Simulation summary

compound  symmetry  case  theory  formation energy from the elements [eV per atom]  experimental value
Ag₂CsCuNa₂Sb₂  #12  -  r2SCAN+rVV10  -0.33  -
Ag₂S₃Ti  #157  -  r2SCAN+rVV10  -0.77  -
Ca6Mg23  Fm-3m  -  PBEsol  -0.07  -
AlHfNaO₄  #62  -  HSE06  -2.98  -
TlIn2AlS4  C2/c  -  HSE06  -0.76  -
Co₂N₅Th₃  #71  -  r2SCAN+rVV10  -1.35  -
Hg₄STe₃Ti₂  #164  -  r²SCAN  -0.57  -
O₂₄SiSr₈Ti₇  #148  -  r²SCAN  -3.40  -
BiH₂LiO₄  #14  -  r2SCAN+rVV10  -1.29  -
Ca₄Hf₃NiO₁₂  #2  -  r2SCAN+U  -3.22  -
AlF₁₂LiSn₂  #163  -  r²SCAN  -3.04  -
L21 GaHfNi₂  -  -  r²SCAN  -0.56  -
WMo2C2O2  R-3m  -  r²SCAN  -0.96  -
BeN₃PZn  #9  -  r²SCAN  -0.84  -
zirconium triiodide (ZrI₃)  #193  -  r2SCAN+D3  -1.11  formation enthalpy = -1.12 eV/atom (hexagonal)
CN₂SrZr₂  #164  -  r²SCAN  -1.36  -
CsS₂Se₃Ta₂TeW  #38  -  r²SCAN  -1.01  -
Bi₂Hf₂NaRu  #123  -  r²SCAN  -0.38  -
Pt₈Ru  #129  -  r²SCAN  0.00  -
Ni₃O₁₂Si₄  #2  -  r2SCAN+U  -2.34  -
In16Ga15Si2P31  Pm  no spin  r2SCANh  -0.41  -
Ni3Al2GeSe4  P63/mmc  -  r2SCAN+rVV10  -0.47  -
bismuth monotelluride (BiTe)  #12  -  r²SCAN  -0.19  BiTe (P-3m1): formation enthalpy = -34 kJ/mol (298 K, EMF of concentration cells)
B₁₆Co₁₅Cu  #6  non-spin-polarized  r²SCAN  -0.25  -